Computed values

We ran DFT-PBEsol on the (010) surface of La2FeO2S2 in C2/m (3.9 Å film) and found that its calculated band gap E$_g$ is 0.26 eV.

Experiment gives TiO2 (P42/mnm) a volume of 10.40 Å³/atom (diffraction). We ran DFT-PBE on TiO2 in P42/nmc and found that its volume is 10.2 A^3/atom.

When S4 Sn1 Ti1 in Imma, #74 is calculated with SevenNet-0 (machine-learned potential) (remark: without LO-TO splitting), the top zone-centre optical mode is 299 cm^-1.

We ran DFT-PBE on a chlorine substitutional on nitrogen in C1 N2 Ti3 in P$\bar{3}$m1, #164 (on 1 of 8 sublattice sites) and found that its lattice parameter a is 3.073 Å, its unit cell dimension c is 7.532 Å, its average distance from the impurity site to the 6 nearest atoms is 2.390 Å and its volumetric strain based on volume per atom is 4.993 %.

When F2 H2 K2 Mg1 in I4/mmm, #139 is calculated with PBE+D3(BJ), the average electron effective mass is 0.67 m0.

As measured, MoN (phase not stated) has a work function of 5.33 eV (capacitor top electrode material). We ran DFT-r2SCAN on the (11$\bar{2}$0) face of WC-type molybdenum mononitride in P$\bar{6}$m2, #187 (8.6 Å thick film) and found that its electron work function is 4.37 eV.

We ran DFT-PBEsol on Cd2 Mg2 Se3 Te1 in C2, #5 and found that its enthalpy of formation is -0.81 eV atom⁻¹.

We ran DFT-PBE on a bismuth substitutional on lead in Cd1 Pb1 Se2 in R$\bar{3}$m, #166 (on 1 of 7 sublattice sites) (remark: doubtful: it includes the strain energy of another functional's geometry) and found that its ΔE$_{sub}$ is 1.01 eV.

We ran DFT-PBEsol on a neutral sulfur-site vacancy (next to 1 Mo and 2 Ta) in a sheet of Mo1 S6 Ta1 W1 (supercell of 27 atoms) and found that its density of electronic states g(E) within roughly 0.4 eV on either side of the Fermi level is 0.406 states/eV per atom.

When the (110) face of B2 caesium chloride (17.3 Å thick film) is calculated with WC, the electron affinity χ is 0.81 eV.

When a neutral La vacancy in LaCuSb2 in P4/nmm (32-atom cell) is calculated with DFT-PBEsol, the mean radial shift ⟨Δr⟩ of the defect's first neighbours (negative if inward) is -0.071 Å and the greatest distance moved by any host atom is 0.189 Å.

We ran rev-vdW-DF2 on a sheet of F1 N1 Pb1 Sn1 in Pmm2, #25 (2 layers thick) (remark: doubtful) and found that its electron work function is 5.14 eV.